Calculated properties

At the PBEsol level, ruthenium nickel germanide (RuNiGe4) (R-3m) (+3% (11-20) biaxial strain, out-of-plane dimension fixed) shows a mean nearest-neighbor separation of 2.521 angstrom, a min. Ni–1NN distance of 2.514 angstrom and a longest Ni–neighbour distance in the first coordination sphere of 2.550 angstrom.

According to PBE+D3(BJ), W2Mo2S3Se5 (Cm) (biaxial ε_∥ = +1%, (100) plane) has a mean atomic volume of 19.2 A^3/atom.

At the PBEsol level, Ga2S2Te (I41md) (-2.4% biaxial strain in the (001) plane) shows a hole effective mass m_h* harmonically averaged over directions of 0.444 m_0, a strain energy of 6.580 meV per atom and an average in-plane stress (σ_xx + σ_yy)/2 (tensile > 0) of -1.668 GPa.

At the PBE level, PZT 50/50 (P4mm) (P4mm-type order, 67% pairs of dissimilar atoms) shows a ΔE vs. I4mm order of -11.40 meV per atom.

According to PBE+U, KCuVO3 (C2/c) has a formation energy of -1.94 eV per atom.

According to SevenNet-0 (machine-learned potential), hafnium titanium niobium nitride (HfTi2Nb3N6) (C2/m) has a lowest optical-branch frequency at the BZ center (negative for an imaginary mode) of 31.20 cm⁻¹.

At the PBEsol level, RuCoNiSi6 (P3m1) shows a density of states N(E) averaged over approximately E_F ± 0.2 eV of 0.329 states/eV per atom.

According to mBJ, Mg2Zn4SSe5 (P3m1) has an electron band mass of 0.24 m_0.

According to PBEsol, Ta2S5 (P2/m) (at 3 GPa) has a mean atomic volume of 23.0 A^3/atom.

At the rSCAN level, MnNiP2S6 (C2) shows a maximum site-projected spin moment of 4.301 Bohr magnetons.

Experimentally, Cr3Te4 (C2/m) has an ordered moment of 2.68 μB (monoclinic, single crystal, for Cr, 3 K, field-dependent magnetization M(H)). At the PBEsol level, monoclinic Cr3Te4 shows a density of states N(E) averaged over approximately E_F ± 0.2 eV of 0.350 states/eV per atom, an electron spin polarization in an energy window around E_F of 86.95 % and a maximum site-projected spin moment of 3.462 Bohr magnetons.

According to r2SCAN+rVV10, Cd2SeTe (R3m) (+2% biaxial strain in the (0001) plane, other dimensions held) has a strain energy of 8.098 meV per atom and an average in-plane stress (σ_xx + σ_yy)/2 (tensile > 0) of 1.979 GPa.

At the SCAN level, a 2D sheet of In3GaTe2Se2 (ΔL/L_0 = +2% along the in-plane direction orthogonal to a shortest lattice vector, other dimensions clamped) (remark: doubtful) shows an ionization potential of 5.82 eV.

According to rSCAN, La2Au2GePb (P3m1) (remark: doubtful) has a density of states N(E) averaged over approximately E_F ± 0.2 eV of 0.109 states/eV per atom.

According to PBE+D4, CuGaSSe (P3m1) has a density of states N(E) averaged over approximately E_F ± 0.2 eV of 0.507 states/eV per atom.

At the optB88-vdW level, Ga3PAs2 (P3m1) (-1% uniaxial strain along [1-100]) shows a hole effective mass m_h* harmonically averaged over directions of 0.143 m_0.